Benchmark for alpha-ThSi2

### Formation energy
| source | value | notes |
|---|---|---|
| r²SCAN | -0.614 eV/atom | calculated |
| r²SCAN+SOC | -0.615 eV/atom | calculated |
| PET-OMat-S (machine-learned potential) | -0.615 eV/atom | calculated |
| LDA | -0.658 eV/atom | calculated |
| PBE | -0.612 eV/atom | calculated |
| PBEsol | -0.676 eV/atom | calculated |
| r²SCAN+rVV10 | -0.633 eV/atom | calculated |
| lab | -167 kJ/mol, or -0.576 eV per atom | formation enthalpy, give or take 0.021, by direct synthesis calorimetry |
| lab | -42 kcal/mol, or -0.607 eV/atom | formation enthalpy, Cc (tetragonal, α), 298 K |
| lab | -166.8 kJ/mol, or -0.5763 eV/atom | formation enthalpy, 298 K, direct synthesis calorimetry |